crystal; symmetry; case; theory; remark; V/N [Å³ per atom]; observed
monoclinic TiSi2O6; C2; under biaxial strain of +0.5% in the (100) plane; DFT-PBE; -; 14.3; -
trigonal titanium(IV) oxide; P3221; -; SevenNet-l3i5 (machine-learned potential); -; 20.2; TiO2 (P42/mnm): volume 10.39 Å³/atom (diffraction)
orthorhombic VCSi; Fdd2; under 1.5 GPa; DFT-PBE; -; 10.4; -
rhombohedral TiSiC2; R3m; under biaxial strain of -1.5% in the (0001) plane; DFT-PBEsol; -; 11.3; -
trigonal Zn2SSe; P3m1; uniaxial strain ε = +1.5% along [11-20]; PBEsol+D3(BJ); -; 20.3; -
diamond cubic Si; Fd-3m; -; DFT-PBE; -; 20.5; volume 20.02 Å³/atom (298 K, diffraction)
monoclinic Hf2TiVO8; Cm; uniaxial strain ε = -1.5% along [001]; CHGNet 0.3.0+D3(BJ) (machine-learned potential); -; 13.2; -
rhombohedral Ge3Ga2S6; R3m; -; rev-vdW-DF2; -; 20.2; -
ZrMoN2; P-3m1; -; DFT-PBEsol; -; 10.9; -
Mg2Zn; R32; -; MACE-MPA-0 (machine-learned potential); -; 20.0; -
trigonal Pb3S2Se; P-3m1; under biaxial strain of -2% in the (0001) plane; WC; -; 26.5; -
hexagonal PtSSe; P63mc; -; MACE-MPA-0+D3(BJ) (machine-learned potential); -; 20.3; -
B2 CoAl; Pm-3m; -; DFT-PBEsol; -; 11.2; -
pyrite-type germanium(IV) oxide; -; -; PET-OMat-S (machine-learned potential); -; 9.0; GeO2 (P42/mnm): volume 9.26 Å³/atom (diffraction)
rhombohedral SnCSi6; R3m; -; MACE-MPA-0 (machine-learned potential); -; 18.9; -
ilmenite potassium metaantimonate; -; -; DFT-PBE; -; 16.1; volume 15.11 Å³/atom (diffraction)
hexagonal Y2MnCoO6; P-6m2; -; DFT-PBEsol; not the ground state; 12.0; -
orthorhombic Zr3CN2; Immm; uniaxial strain ε = +1% along [001]; DFT-PBEsol; -; 12.1; -
monoclinic Ga5AlN5P; Cm; uniaxial strain ε = +1% along [010]; DFT-PBE; -; 13.0; -
CaInAs; P63/mmc; -; DFT-PBE; -; 26.2; -
monoclinic In4GaP4As; Cm; under biaxial strain of +2% in the (001) plane; SevenNet-l3i5 (machine-learned potential); -; 26.5; -
cubic titanium; Fm-3m; -; DFT-PBEsol; -; 16.7; Ti (P63/mmc): volume 17.66 Å³/atom (diffraction)
hexagonal B3Ta3N8; P-6; -; PET-OMAD-S (machine-learned potential); -; 11.0; -
rhombohedral ScIn3B3; R3m; -; DFT-PBEsol; -; 20.3; -